Simulation summary

r2SCAN+rVV10 run on (100)-oriented Ba4In2Te2Se5 surface [No. 127] finished: surface energy = 0.5 J/m2
Boltzmann equation in r2SCAN run on Mg5VO6 [No. 12], temperature: 300 finished: mean width of the phonons, as a share of their frequency, in r2SCAN at 300 K = 0.7 %
Kwant, on bands from HSE06 with spin-orbit coupling run on rock-salt MgS [Fm-3m] (remark: or less, for an indirect gap, without phonons) finished: peak forward tunnelling current = -6 log₁₀ of A/cm², tunnelling current at a reverse bias of 0.3 V = -6 log₁₀ of A/cm²
r²SCAN run on AgCdSb [No. 216] finished: volume = 24 Å³/atom
r2SCAN+U run on Cs2Fe2ZrMo6O24 [P-1] (remark: without LO-TO splitting) finished: top optical phonon = 982 cm-1
r²SCAN run on CoIn8 [No. 189] (remark: the magnetic order is undecided) finished: net moment = 0.0 μB/atom
a fit to the RPA's screening (on r2SCAN's bands) run on tricalcium aluminate [No. 139] finished: inverse range of the screening = 1.46 Å⁻¹
r²SCAN run on Sr3Cu2Ge3 [Cmcm] finished: net moment = 0.0 μB/atom
r2SCAN+rVV10 run on Bi3SbS6 [P21/m], (201) surface finished: surface energy = 0.4 J/m2
vdW-DF-cx run on Si2Te [No. 166] finished: net moment = 0.0 μB/atom
r²SCAN run on Hf3Co4Si4 [No. 71], non-spin-polarized finished: calculated band gap = 0.0 eV
r²SCAN run on Nb4Ni3 [P6/mmm] (remark: the magnetic order is undecided) finished: largest atomic moment = 0.19 μB, magnetisation = 0.00 T, size of the spin polarisation at Fermi level = 0.00 %, lead of parallel spins over the best other order = -3 meV per magnetic atom
r²SCAN run on Ba7Pt5 [No. 12] finished: density = 7.55 g/cm³, energy above competing phases = 35 meV/atom, cohesive energy = 4.33 eV/atom, states at Fermi level = 0.49 per eV per atom
HSE06 run on magnesium thiochromite [No. 12], temperature: 300, grain: 50 (remark: without scattering by spins) finished: lattice thermal conductivity in its best direction at 300 K by the Boltzmann equation in HSE06 = 15.49 W/(m K), mean lattice thermal conductivity with one isotope of each element at 300 K by the Boltzmann equation in HSE06 = 10.56 W/(m K), lattice thermal conductivity along a at 300 K by the Boltzmann equation in HSE06 = 5.60 W/(m K), lattice thermal conductivity along b at 300 K by the Boltzmann equation in HSE06 = 15.49 W/(m K), lattice thermal conductivity along c at 300 K by the Boltzmann equation in HSE06 = 10.81 W/(m K)
r²SCAN run on (0001)-oriented Hf2Al4C5 surface [No. 166] finished: work function = 4.1 eV
r²SCAN run on Tb2SeS2 [No. 62], temperature: 300 finished: lattice thermal conductivity along c at 300 K by the Boltzmann equation in r2SCAN = 2.74 W/(m K)
AMSET without the carriers' screening of phonons (r2SCAN's bands fitted to HSE06's, with spin-orbit coupling) run on Cs2AgBiCl6 double perovskite [Fm-3m] finished: share of polar phonons in the pure crystal's scattering of electrons at 600 K = 94 %, ratio of the best axis's peak power factor with electrons at 600 K by AMSET to the worst axis's at that doping = 1.0, peak power factor with electrons at 600 K by AMSET along the best axis = 2.1 μW/(cm K²), conductivity with 10¹⁹ electrons per cm³ at 600 K by AMSET = 3 S/cm, mobility with 10¹⁹ electrons per cm³ at 600 K by AMSET = 2 cm²/(V s)
linear response in r2SCAN run on ZrNb5C4 [No. 12] finished: electron-phonon coupling λ = 0.45
r²SCAN run on Tl3P11 [No. 8] finished: shear modulus = 10 GPa, Young's modulus = 26 GPa
strained cells' levels (r2SCAN, without spin-orbit coupling) run on chalcopyrite CuBSe2 finished: holes' deformation potential = 1.6 eV
r²SCAN run on CaRu2As2 [No. 139] finished: volume = 18 Å³/atom
r²SCAN run on Y4PdZn [No. 216] finished: density = 5.65 g/cm³, energy above competing phases = 24 meV/atom, cohesive energy = 4.10 eV/atom, states at Fermi level = 0.83 per eV per atom
Boltzmann equation in r2SCAN, with Hg's mass set to 112.4 run on Hg3CdTe4 [No. 215], temperature: 300, mass of: Hg, mass: 112.4 (remark: without scattering by electrons) finished: lattice thermal conductivity along b at 300 K by the Boltzmann equation in r2SCAN, with one element's mass changed = 1.12 W/(m K), lattice thermal conductivity along c at 300 K by the Boltzmann equation in r2SCAN, with one element's mass changed = 1.12 W/(m K)
Eliashberg theory (on r2SCAN's linear response, with PBEsol's spin-orbit correction) run on Cu3SiTe4 [I-42m] finished: Sommerfeld coefficient γ in r2SCAN, with any correction for spin-orbit coupling = 12.83 mJ/(mol K²), superconducting temperature by anisotropic Eliashberg theory in r2SCAN, with any correction for spin-orbit coupling = 0.0 K, electron-phonon coupling λ = 0.26, superconducting temperature by isotropic Eliashberg theory = 0.0 K, product of λ and the phonons' mean square energy in r2SCAN, with any correction for spin-orbit coupling = 81 meV², logarithmic mean energy of the phonons that couple in r2SCAN, with any correction for spin-orbit coupling = 11.0 meV
r²SCAN run on YZrSn [No. 139] finished: density = 6.27 g/cm³, energy above competing phases = 27 meV/atom, cohesive energy = 5.04 eV/atom, states at Fermi level = 0.57 per eV per atom
r²SCAN run on (310)-oriented HgCd4Te5 surface [No. 82] finished: surface energy = 0.3 J/m2
Boltzmann equation in PET-MAD, on a structure that the potential relaxed and DFT didn't run on double perovskite barium indium niobate, temperature: 300 finished: mean lattice thermal conductivity at 300 K by the Boltzmann equation in a learned potential = 6.32 W/(m K), lattice thermal conductivity in its best direction at 300 K by the Boltzmann equation in a learned potential = 6.32 W/(m K), lattice thermal conductivity in its worst direction at 300 K by the Boltzmann equation in a learned potential = 6.32 W/(m K), ratio of the best direction's lattice thermal conductivity to the worst's at 300 K by the Boltzmann equation in a learned potential = 1.00, mean lattice thermal conductivity with one isotope of each element at 300 K by the Boltzmann equation in a learned potential = 6.33 W/(m K), mean width of the phonons, as a share of their frequency, at 300 K by the Boltzmann equation in a learned potential = 2.16 %
r²SCAN run on Al3BC3 [No. 194] finished: volume = 11 Å³/atom
r²SCAN run on Y3AlO6 [No. 36] finished: free path beyond which half of the heat is carried at 300 K by the Boltzmann equation in r2SCAN = 41.1 nm, share of the heat-carrying phonons' scattering that is by four-phonon collisions at 300 K by the Boltzmann equation in r2SCAN = 5.4 %
r2SCAN+U run on zircon scandium vanadate finished: calculated band gap = 3.0 eV; vs lab value: optical gap = 3.49 eV (77 K, lowest band of the luminescence excitation spectrum)
r2SCAN+rVV10 run on (01-18)-oriented HgCdTe2 surface [No. 160] finished: surface energy = 0.3 J/m2
r²SCAN run on YWN2 [No. 62] finished: bulk modulus = 242 GPa